1. NaPSe3 (C2/m, #12), (010) slab, thickness t = 11.5 Å: GAM (remark: doubtful: it includes the strain energy of another functional's geometry) surface energy γ 0.17 J m⁻²
2. AgSn2As3 (Cc, #9), (010) slab, thickness t = 6.4 Å: HISS (remark: doubtful: it includes the strain energy of another functional's geometry) surface energy γ 0.60 J m⁻²
3. NpRu2Si2 (I4/mmm, #139): PBEsol lattice parameter a 4.108 angstrom, c-axis lattice parameter 9.536 angstrom, ρ_calc 10.22 g/cm3, mean distance to the closest neighbouring atom 2.521 angstrom, shortest interatomic distance d_min 2.364 angstrom; vs experiment: a = 4.136, c = 9.545 Å (diffraction)
4. Cr2Rh9Co (P4/mmm, #123), Ni dopant on a Co site (Ni_Co), 1 out of 4: r²SCAN (remark: doubtful) N(E) within ~0.4 eV of EF 1.062 states/eV per atom, electron spin polarization in an energy window around EF 22.30 %, net spin magnetic moment per cell 19.04 μB, largest atomic spin magnetic moment 2.638 μB
5. Ga3Al4P7 (Imm2, #44), In dopant on an Al site (In_Al) (site 1 of 2), 1 out of 8: rMS-RPBEl (remark: doubtful: it includes the strain energy of another functional's geometry) substitutional energy 1.01 eV
6. Zr3Pt4Si4 (Immm, #71): PET-OMat-S (machine-learned potential) G_VRH 73.84 GPa, VRH-averaged elastic modulus E 195.0 GPa, Poisson's ratio (Voigt–Reuss–Hill average) 0.320, polycrystalline P-wave velocity 5.107 km s⁻¹, vt (polycrystal) 2.626 km s⁻¹, Debye characteristic temperature from elastic data 344.3 K
7. MnPtCo2Ni4B8 (Cm, #8): r²SCAN N(E) within ~0.4 eV of EF 0.394 states/eV per atom
8. B11 TiAg (P4/nmm), (101) surface, 8.1 Å film: HSE06 (remark: doubtful) N(E) within ~0.2 eV of EF 0.513 states/eV per atom